CdScPuO6 in P-31c
functional: r2SCAN+U
volume: 13.4 A^3/atom

Ir3Np2P4Tc in P-4m2
functional: r²SCAN
volume: 16.4 A^3/atom

AgPd5 in Pmmn
functional: r²SCAN
volume: 15.3 A^3/atom

BaZn2GaAl in I4mm
functional: r²SCAN
volume: 22.3 A^3/atom

GeMgNiO4 in Imma
functional: r2SCAN+U
volume: 10.3 A^3/atom

Pd3PtTe in C2/m
functional: r²SCAN
volume: 16.6 A^3/atom

OsO(PO4) in C2/c
functional: r²SCAN
volume: 12.3 A^3/atom

BaCuCr2O8 in P-1
functional: r²SCAN
volume: 13.3 A^3/atom

Ag4Ca5 in C2/m
functional: r²SCAN
volume: 28.7 A^3/atom

GaNi2Ta in P63/mmc
functional: r²SCAN
volume: 13.3 A^3/atom
measured: GaNi2Ta (Fm-3m): volume 13.05 Å³/atom (diffraction)

Ba3(SH)4S in P-3m1
functional: r2SCAN+rVV10
volume: 26.3 A^3/atom

Cd2Y in P6/mmm
functional: r²SCAN
volume: 24.3 A^3/atom
measured: Cd2Y (P-3m1): volume 24.09 Å³/atom (diffraction)

Br2Cl3IRb6 in C2/m
functional: r2SCAN+rVV10
volume: 38.9 A^3/atom

GaNbNi6 in P-6m2
functional: r²SCAN
volume: 11.6 A^3/atom

Na3DyTm2S6 in C2/m
functional: r²SCAN
volume: 22.1 A^3/atom

Mo4NbW in Cmmm
functional: r²SCAN
volume: 16.0 A^3/atom

ordered Hf0.75Zr0.25Rh in R-3m
functional: r²SCAN
volume: 17.4 A^3/atom

LaAlO3 in P21/c
functional: r²SCAN
volume: 15.3 A^3/atom
measured: LaAlO3 (Pm-3m): volume 11.11 Å³/atom (diffraction)

Au2Nb2Rh in Immm
functional: r²SCAN
volume: 16.6 A^3/atom

Al2Cu5Zn in I4/mmm
functional: r²SCAN
volume: 12.4 A^3/atom

Ag2F8Rh in C2/m
functional: r²SCAN
volume: 13.8 A^3/atom

AgAu2PS4 in I222
functional: r2SCAN+rVV10
volume: 21.4 A^3/atom

B4Sc in P4/mbm
functional: r²SCAN
volume: 9.4 A^3/atom

Mn3Si12V17 in Amm2
functional: r²SCAN
volume: 12.7 A^3/atom